At the DFT-r2SCAN level, the cubic Zn8Ni2Li3(110) surface [I-43m] (remark: on (110), next to Li, Ni and Zn) shows a r2SCAN dissociative adsorption energy of H2O (adjacent fragments) of -1.47 eV. At the DFT-PBEsol level, hexagonal Zr7Hf6AsN12 [P-6m2] shows a net magnetic moment μ of 0.00 μB per atom. At the DFT-PBEsol level, Ni2Ga2Al [P-3m1] shows a B0 of 143 GPa. According to an estimate of Ce³⁺'s light (r²SCAN+U ΔSCF and a learned potential's force constants), monoclinic NbCa2Rb3O6 [C2/m] has a Ce(III) luminescence Stokes shift (est.) of 0.39 eV and an estimated spectral width of each of the two luminescence bands of trivalent cerium at 300 K of 269 meV. According to r²SCAN, harmonic, cubic Mg23Tb6 [Fm-3m] has a lowest Γ-point optical phonon frequency (r2SCAN, negative if imaginary) of 46 cm^-1, a highest Γ-point phonon frequency without LO-TO splitting (r2SCAN) of 327 cm^-1, a r2SCAN frequency of the softest cell-doubling mode (imaginary shown as negative) of 41 cm^-1, a phonon ω_min (r2SCAN, negative if imaginary, else 0) of 0 cm^-1, an ω_max (r2SCAN) of 327 cm^-1 and an average phonon frequency (r2SCAN) of 170 cm^-1. According to DFT-r2SCAN, the (0001) surface of Ga9Ge2SiBiAs5 [P3m1] has a surface energy per unit area of 0.37 J m-2. At the DFT-r2SCAN level, rhombohedral InZrMgB3 [R-3m] shows a net magnetic moment μ of 0.00 μB per atom. According to the study of adsorption in HSE06 (starting from r²SCAN's structures), the tetragonal zirconium oxide(001) surface [P42/nmc] (slab: large) has a F adsorption energy (HSE06) of 1.47 eV. At the DFT-r2SCAN level, ScSbO2 [R-3m] shows a modulus of rigidity (G) of 50 GPa and a Young's modulus of 134 GPa. At the r²SCAN+rVV10 level, tetragonal manganese distannide [I4/mcm] shows a maximum atomic magnetic moment μ_max of 3.51 μB, a magnetic polarization J of 0.00 T, a magnitude of the spin polarisation P at the Fermi energy of 0.00 % and an energy of the lowest non-ferromagnetic order relative to the ferromagnetic state of -87.3 meV per magnetic atom. Measurements on MnSn2 (I4/mcm) find an ordered moment of 2.3 μB (tetragonal, for Mn, neutron diffraction). According to DFT-HSE06, orthorhombic SnIn2O5 [Cmcm] has a calculated band gap Eg of 2.98 eV. At the r²SCAN+rVV10 level, Cd4AuAl(BF4)4F12 [P-1] shows a ρ of 4.64 g/cc, an energy relative to the most stable decomposition products of 45 meV/atom and a cohesive energy per atom of 4.27 eV atom⁻¹.